crystal, symmetry, system, method, remark, result, lab value
trigonal Mo3WSe2Te6, No. 156, "+3% strain along [1-100], no Poisson relaxation", rev-vdW-DF2, -, hole effective mass m_h* harmonically averaged over directions 1.466 mₑ; elastic strain energy 8.556 meV/atom; uniaxial normal stress (compression negative) 3.776 GPa, -
trigonal Hg2MgSeTe2, No. 156, "+0.75% shear, axes [0001] and [11-20]", LDA, -, τ_shear 0.090 GPa, -
trigonal SnGe2Se3, No. 156, -, PBEsol, -, formation energy per atom -0.31 eV per atom, -
beta-silicon nitride, No. 176, under an applied pressure of 3 GPa, PBEsol, without LO-TO splitting, highest-frequency Γ mode without LO–TO splitting 1055 1/cm, Si3N4 (P63/m) at ambient pressure: highest zone-centre phonon = 1047 cm⁻¹ (Raman)
monoclinic HfTi5CN5, No. 8, uniaxially strained by -0.5% along [100], GFN1-xTB (tight binding), -, average volume per atom 9.4 Å³/atom, -
CuAu-I ordered In0.5Ga0.5As, No. 115, -, RPBE+D3, -, average volume per atom 26.3 Å³/atom, -
orthorhombic TlCsP2S6, No. 44, "(100) plane strained biaxially by +2.4%, remaining dimensions unchanged", PBE0@PBE, -, theoretical E_g^dir 3.590 eV, -
HfWN2, P3m1, -, PBE, doubtful, avg. NN distance at the Hf site (4 neighbors) 2.070 Å, -
monoclinic Pd2TiZrSi4, No. 6, -2% biaxial strain parallel to (100), LDA, -, density of states N(E) averaged over approximately E_F ± 0.2 eV 0.322 states/eV per atom, -
orthorhombic AlCuAgPt, No. 47, -, PET-MAD-S 1.6 (machine-learned potential), -, formation energy per atom -0.38 eV per atom, -
rhombohedral potassium lutetium sulfide, No. 166, -, LDA, -, hole effective mass m_h* harmonically averaged over directions 0.475 mₑ, -
cubic PtHfSi, No. 216, -, MACE-MPA-0 (machine-learned potential), -, formation energy per atom -1.02 eV per atom, -
tetragonal In2NSb, No. 115, -, PBE, without LO-TO splitting, highest-frequency Γ mode without LO–TO splitting 375 1/cm, -
NaY2FeO6, R-3, -, LDA, -, largest on-site spin moment 2.332 Bohr magnetons; hole effective mass m_h* harmonically averaged over directions 0.841 mₑ, -
hexagonal NbSeTe, No. 187, in the unit cell of ReSeTe, PBE+D3(BJ), -, mean nearest-neighbour distance 2.676 Å; avg. NN distance at the Nb site (6 neighbors) 2.676 Å, -
hexagonal ordered Si0.5Ge0.5O2, No. 186, -, PBEsol, doubtful, hole effective mass m_h* harmonically averaged over directions 1.807 mₑ, -
MnSe, P63/mmc, -0.5% uniaxial strain along [0001], LDA, -, total magnetic moment per atom 0.00 μB per atom, -
delafossite CuScO2, No. 166, under an applied pressure of 4.5 GPa, PBEsol, -, CBM effective mass 0.62 mₑ, -
tetragonal Cd3SnSe2Te2, No. 99, -, LDA, doubtful: it includes the strain energy of another functional's geometry, formation energy per atom -0.32 eV per atom, -
SrSc2HfO6, R32, -, PBEsol, -, hole effective mass m_h* harmonically averaged over directions 0.810 mₑ, -
In2AuSn, P3m1, on the lattice of In2CuSn, PBE, doubtful, Fermi velocity averaged over the Fermi surface 9.722 10⁵ m/s, -
Ni9Al2Ge, P4/mmm, +1.5% biaxial strain in the (100) plane, r²SCAN, doubtful, density of states N(E) averaged over approximately E_F ± 0.4 eV 0.602 states/eV per atom; spin polarization around the Fermi energy -44.87 %, -
tetragonal MoSiC2, No. 115, -, PBEsol, -, lowest zone-centre optic mode frequency (negative when imaginary) 193.0 1/cm, -
orthorhombic PbCoH3, No. 63, "(010) plane strained biaxially by +2.4%, remaining dimensions unchanged", rVV10, doubtful, shortest H–X distance (X in the first shell) 0.900 Å, -